Simulation summary

Within r2SCAN, ScZrS (space group P4/nmm) is found to have an atomic volume of 20.3 Å^3/atom.
Within CHGNet 0.3.0 (machine-learned potential), YMoO$_3$ (space group Pnma) (-1.2% uniaxial deformation along [001]) (remark: not the ground state) is found to have an atomic volume of 12.9 Å^3/atom.
Within revTPSS, Cu$_3$SbS$_4$ (space group P$\bar{4}$3m) is found to have a N(E) within ~0.2 eV of E$_F$ of 0.259 states/eV per atom.
WTi$_2$C$_3$ (space group Cm) was studied in HSE12, where its atomic volume equals 10.5 Å^3/atom.
Within LDA, In$_4$P$_3$Bi (space group Amm2) is found to have an atomic volume of 27.6 Å^3/atom.
C54 TiGe2 (space group Fddd) (+1% biaxial strain in the (001) plane) was studied in HSE06, where its atomic volume equals 15.9 Å^3/atom. Experiment gives unstrained TiGe2 (Fddd) a volume of 15.97 Å³/atom (diffraction).
Within rVV10, Mg$_3$S$_2$Se (space group Immm) is found to have an atomic volume of 19.0 Å^3/atom.
Within HSE12, PtNiCuAl$_3$ (space group P4mm) is found to have a lowest zone-center optical phonon frequency (negative if imaginary) of 92.82 1/cm.